Simulation summary

When B2NP (P3m1) (+2.4% uniaxial strain along [1-100]) is calculated with PET-OMAD-S (machine-learned potential), the volume is 9 A^3/atom.
We ran SevenNet-0+D3(BJ) (machine-learned potential) on ordered Ga0.25Al0.75N (No. 121) (-3% (100) biaxial strain) and found that its volume is 10 A^3/atom.
Experiment gives KH (Fm-3m) a volume of 23.15 Å³/atom (diffraction). We ran DFT-PBEsol on KH (No. 225) and found that its volume is 22 A^3/atom.
When unstrained V (Im-3m) is measured, the volume is 13.85 Å³/atom (diffraction). We ran MEAM (force field) on V (Im-3m) (+0.5% biaxial strain in the (001) plane) and found that its volume is 14 A^3/atom.
When CuAgBr2 (No. 123) is calculated with DFT-PBEsol, the volume is 21 A^3/atom.
Measurements on YPt3 (Pm-3m) find a volume of 16.84 Å³/atom (diffraction). When L12 YPt3 is calculated with PET-OMAD-S (machine-learned potential), the volume is 17 A^3/atom.
When ordered Ge0.5Si0.5C (No. 160) is calculated with DFT-PBEsol, the volume is 12 A^3/atom.
When AgIn2 (I4/mcm) is measured, the volume is 22.17 Å³/atom (diffraction). When phi-AgIn2 is calculated with DFT-PBEsol, the volume is 22 A^3/atom.
When SrIr2 (No. 227) (+1.5% (001) biaxial strain) is calculated with DFT-PBEsol, the volume is 19 A^3/atom.
When YNi2B2C (No. 139) is calculated with DFT (LDA), the volume is 10 A^3/atom.
Experiment gives CaS (Fm-3m) at ambient pressure a volume of 23.03 Å³/atom (diffraction). When oldhamite (CaS) (at a pressure of 4 GPa) is calculated with DFT (LDA), the volume is 21 A^3/atom.
Measurements on Cs2PtC2 (P-3m1) find a volume of 28.71 Å³/atom (diffraction). When Cs2PtC2 (No. 164) is calculated with PET-OMAD-S (machine-learned potential), the volume is 28 A^3/atom.
We ran DFT-PBEsol on GaBP2 (No. 156) (+1.2% (0001) biaxial strain) and found that its volume is 16 A^3/atom.
In the lab, Cs2PdC2 (P-3m1) shows a volume of 29.02 Å³/atom (diffraction). When Cs2PdC2 (P-3m1) is calculated with DFT-PBE, the volume is 30 A^3/atom.
When SrZn5 (Pnma) is measured, the volume is 19.59 Å³/atom (diffraction). When SrZn5 (No. 191) is calculated with DFT-PBEsol, the volume is 18 A^3/atom.
We ran DFT-PBEsol on TiMoN (No. 119) and found that its volume is 12 A^3/atom.